Q: What does PET-OMat-S (machine-learned potential) give for cobalt in Im-3m, no. 229?
A: The volume is 11 Å³/atom.
In experiments on Co (Fm-3m), the volume is 11.13 Å³/atom (291 K, diffraction).

Q: What does PET-OMat-S (machine-learned potential) give for CdIrLa in P-62m, no. 189?
A: The volume is 23 Å³/atom.

Task: estimate the r²SCAN result for half-Heusler SnPdTi in F-43m, no. 216.
Answer: volume 20 Å³/atom

Task: estimate the PET-OMAD-S (machine-learned potential) result for MoW2Si6 in Fmmm, no. 69.
Answer: volume 13 Å³/atom

Q: What does MACE-MPA-0 (machine-learned potential) give for antiferrodistortive strontium titanate?
A: The volume is 12 Å³/atom.
In experiments on SrTiO3 (I4/mcm), the volume is 11.84 Å³/atom (diffraction).

Q: What does GGA-PBE give for MoHfC in P3m1, no. 156?
A: The volume is 14 Å³/atom.

Task: estimate the GGA-PBEsol result for WNbV2O8 in Imm2, no. 44.
Answer: volume 11 Å³/atom

Q: What does rev-vdW-DF2 give for CdI2-type iron(II) bromide in P-3m1, no. 164?
A: The volume is 24 Å³/atom.
Measurements on it find a volume of 25.63 Å³/atom (293 K, diffraction).

Task: estimate the PBE+D3(BJ) result for HfPt2SSe5 in Cm.
Answer: volume 21 Å³/atom

Q: What does PBE+D3(BJ) give for α-tin monoxide in P4/nmm, no. 129?
A: The volume is 17 Å³/atom.
Measurements on it find a volume of 17.46 Å³/atom (diffraction).

Q: What does SevenNet-l3i5 (machine-learned potential) give for VTiO4 in Cmmm, no. 65?
A: The volume is 11 Å³/atom.

Task: estimate the PBE+D3(BJ) result for BiSbSeSTe in P2/m, no. 10.
Answer: volume 28 Å³/atom